With GW (G0W0 from HSE06), we obtain for YAg2RbCl6 (space group R-3) (lattice parameters set to KAg2YCl6 values) a calculated band gap of 5.9 eV.
With HSE06, we obtain for IrNi3Ta2 (space group R-3m) (lattice parameters set to Ta2CoNi3 values) a calculated band gap of 0.0 eV.
Calculations on rock-salt CdS (space group Fm-3m) (+1% biaxial strain in the (111) plane) with rSCAN yield a calculated band gap of 0.5 eV. In the lab, unstrained CdS (wurtzite, zincblende) shows a band gap of 2.42 eV (300 K, direct).
With HSE06, we obtain for ordered CsSbS0.5Te1.5 (space group P1) a calculated band gap of 1.9 eV.
With HISS, we obtain for InPtZr (space group P63/mmc) a calculated band gap of 0.0 eV.
Calculations on Al3Ti6CN2 (space group Cm) with TASK yield a calculated band gap of 0.0 eV.
With B3PW91, we obtain for PbMgK2Te4 (space group I-42m) a calculated band gap of 1.2 eV.
Calculations on Zn2Cd2CaTe5 (space group R3m) with OFR2 yield a calculated band gap of 0.9 eV.
With WC, we obtain for Al2AgLiS4 (space group I-4) a calculated band gap of 2.6 eV.
Calculations on Ir3Se8 (space group R-3) with HSE06 yield a calculated band gap of 0.0 eV.
Calculations on Ti4MoRu3 (space group P4/mmm) with HSE06 yield a calculated band gap of 0.0 eV.
With GW (G0W0 from PBEsol), we obtain for half-Heusler IrTaGe a calculated band gap of 1.3 eV. When it is measured, the band gap is 1.64 eV (cubic half-Heusler (LiAlSi-type), ceramic, 300 K, UV-vis diffuse reflectance).
With HSE06, we obtain for Co2YGe2 (space group I4/mmm) (-3% (001) biaxial strain) a calculated band gap of 0.0 eV.
Calculations on tetragonal VLaO4 (space group I41/amd) with SCAN+rVV10 yield a calculated band gap of 3.4 eV. Experimentally, VLaO4 (monoclinic monazite, P21/c) has a band gap of 3.5 eV (powder).
With HSE06, we obtain for Al4CO4 (space group Cmc21) (+1% (001) biaxial strain) a calculated band gap of 5.2 eV.
Calculations on Cu4CdLi5 (space group Cmmm) with HSE06 yield a calculated band gap of 0.0 eV.
Calculations on In2AlCo6Zr3 (space group Immm) with PBEsol+DMFT yield a calculated band gap of 0.0 eV.
With HSE06, we obtain for 2H-SnS2 (space group P-3m1) a calculated band gap of 2.3 eV. In experiments on it, the band gap is 2.2 eV (n-type).
Calculations on ordered Ba1.5Sr0.5AuO2I (space group Cm) with DD-r2SCANH+SOC yield a calculated band gap of 4.2 eV.
Calculations on GaFe3 (space group Immm) (ε_[010] = -1%, uniaxial) with PBEsol+DMFT yield a calculated band gap of 0.0 eV.
With HSE06, we obtain for Ti3In5 (space group Pmmm) a calculated band gap of 0.0 eV.
Calculations on MgHg2Se2Te (space group Cm) with HSE06 yield a calculated band gap of 0.8 eV.
Calculations on W2Ta3N5 (space group P-6m2) (lattice parameters set to Ta3Nb2N5 values) with PBEsol yield a calculated band gap of 0.0 eV.
Calculations on SnAuSb2 (space group Cmmm) with HSE06 yield a calculated band gap of 0.0 eV.
Calculations on CuPbAsO4 (space group P-1) (+0.75% biaxial strain in the (001) plane) with r2SCAN (remark: doubtful: a label or description may not fit the structure that was computed) yield a calculated band gap of 2.2 eV.
Calculations on Cu4PtTa (space group F-43m) with PBEsol yield a calculated band gap of 0.0 eV.
With PBEsol, we obtain for MnCuGdGe2 (space group I-4m2) (-3.6% (100) biaxial strain) a calculated band gap of 0.0 eV.
With v2-sregTM, we obtain for VTaCu6Te8 (space group P-4m2) a calculated band gap of 0.8 eV.
Calculations on AgLiIn2Se4 (space group I-4) (on the lattice of NaLiIn2Se4) with HSE06 yield a calculated band gap of 1.6 eV.
With HSE06, we obtain for Cs4H3F (space group I4/mmm) a calculated band gap of 3.4 eV.
With WC, we obtain for GeSiC2 (space group R3m) (at 20 GPa) (remark: doubtful: the gap is so narrow that the bands may be crossed or inverted) a calculated band gap of 0.1 eV.
With PBEsol, we obtain for CaSiO2S (space group P4mm) a calculated band gap of 1.1 eV.